Computed values

Compound, Symmetry, Functional, Result, experimental value
F3 Fe1, P-31c, r2SCAN+U, largest local moment 4.09 μ_B; spontaneous magnetization 0.00 T; energy advantage of parallel spin alignment over the best alternative arrangement -122 meV per magnetic atom, "F3 Fe1 (Fd-3m): ordered moment 3.32 μB (for Fe, by neutron scattering); F3 Fe1 (R-3c): saturation magnetisation 0.004 T (300 K, weak net moment of antiferromagnet)"
Ni1 O4 Sr3, Pm-3m, DFT (r2SCAN), largest local moment 1.60 μ_B; spontaneous magnetization 0.00 T; energy advantage of parallel spin alignment over the best alternative arrangement -87 meV per magnetic atom, -
Fe1 Na1 O2, I-42d, DFT (r2SCAN), largest local moment 3.52 μ_B; spontaneous magnetization 0.00 T; energy advantage of parallel spin alignment over the best alternative arrangement -411 meV per magnetic atom, "Fe1 Na1 O2 (R-3m): saturation moment per atom 1.25 μB (in a saturating field, pulsed-field magnetization to 25 T); Fe1 Na1 O2 (β, Pna21): ordered moment 4.2 μB (for Fe, 290 K)"
Ge1 Mn2 Si1 Y2, P4mm, DFT (r2SCAN), largest local moment 3.68 μ_B; spontaneous magnetization 0.00 T; abs(P(E_F)) 0.0 %; energy advantage of parallel spin alignment over the best alternative arrangement -139 meV per magnetic atom, -